Computed values

Within r²SCAN+D4, antifluorite Na2S is found to have a theoretical smallest direct gap of 3.173 eV.

NaZnSb (P4/nmm) was studied in DFT-PBEsol, where its lattice constant a equals 4.394 Å, its lattice constant c equals 7.401 Å, its density equals 4.883 g/cm³, its mean distance to the nearest neighbour equals 2.903 Å, its shortest distance from Zn to its first shell of neighbours equals 2.745 Å and its longest distance from Zn to its first shell of neighbours equals 2.745 Å. In the lab, it shows a = 4.442 Å.